| Crystal | Space group | System | measured | Theory | Calculated E_gap [eV] |
|---|---|---|---|---|---|
| trigonal W2MoO9 | P-3m1, no. 164 | uniaxial ε_[0001] = +1.6%, ε_⊥ = 0 | - | HSE06@PBE | 1.9 |
| orthorhombic TaNbSe5 | Pmm2, no. 25 | - | - | PBE0@PBE | 1.9 |
| pyrite-type PdS2 | Pa-3 | - | PdS2 (Pbca): band gap = 0.7 eV | HSEsol | 0.0 |
| tetragonal ordered GaP0.5As0.5 | P-4m2, no. 115 | +0.5% (100) biaxial strain | unstrained GaP0.5As0.5 (alloy, F-43m): band gap = 2.0 eV (300 K) | HSE06@PBE | 1.9 |
| tetragonal ordered Cd0.5Hg0.5Se | P-4m2, no. 115 | - | - | PBE0 | 1.0 |
| β-LaSc3B4O12 | R32, no. 155 | -1% strain applied along the [1-100] axis | - | WC | 4.3 |
| Ba2SnTiO6 | P4/mmm | on the lattice of Pb2SnTiO6 | - | r2SCAN meta-GGA | 2.3 |
| cubic Zr5SiN8 | F-43m, no. 216 | - | - | SCAN | 1.1 |